Within r²SCAN+rVV10, monoclinic PtS2O8 (C2/m) is found to have an atomic volume of 13 Å³/atom.
Within DFT (LDA), trigonal S (P3_221) (remark: doubtful: it relaxed to a cell whose proportions differ from the given one's by over 8%) is found to have an atomic volume of 21 Å³/atom. Experiment gives S (Fddd) a volume of 25.76 Å³/atom (298 K, diffraction).
Within DFT-PBEsol, orthorhombic CdHg3MgSe5 (Imm2) (at 4.5 GPa) is found to have an atomic volume of 26 Å³/atom.
tetragonal MnPt3Ni4 (P4/mmm) (-1% biaxial strain in the (001) plane) was studied in PET-OMat-S (machine-learned potential) (remark: not the ground state), where its atomic volume equals 13 Å³/atom.
Within DFT-r2SCAN, cubic NaCaTlSn (F-43m) is found to have an atomic volume of 28 Å³/atom.
monoclinic CsCuAs (C2/m) was studied in DFT-r2SCAN, where its atomic volume equals 31 Å³/atom.
hexagonal RbTiBr3 (P6_3/mmc) (-0.8% biaxial strain in the (11-20) plane) was studied in DFT-PBEsol, where its atomic volume equals 28 Å³/atom.
CdClI (P21/m) (+2.4% uniaxial strain along [001]) was studied in rev-vdW-DF2, where its atomic volume equals 32 Å³/atom.
orthorhombic Mn3Co3Al5Ge (Cmm2) was studied in DFT-r2SCAN, where its atomic volume equals 13 Å³/atom.
tetragonal V4Fe5Ge (P4/mmm) was studied in DFT-PBEsol, where its atomic volume equals 11 Å³/atom.
Within PET-OMat-S (machine-learned potential), FeAg3 (Pm-3m) (remark: not the ground state) is found to have an atomic volume of 17 Å³/atom.
Within WC, tetragonal Na2SrSiSe4 (I-42m) is found to have an atomic volume of 27 Å³/atom.
orthorhombic MgCd3Ga5 (Fmm2) was studied in DFT-PBEsol, where its atomic volume equals 19 Å³/atom.
rhombohedral Ta2Zn2C (R-3m) was studied in DFT-r2SCAN, where its atomic volume equals 15 Å³/atom.
Within DFT-PBEsol, tetragonal Cr2PdCu (P4/mmm) is found to have an atomic volume of 13 Å³/atom.
rhombohedral TiMoCN (R3m) was studied in DFT-r2SCAN, where its atomic volume equals 10 Å³/atom.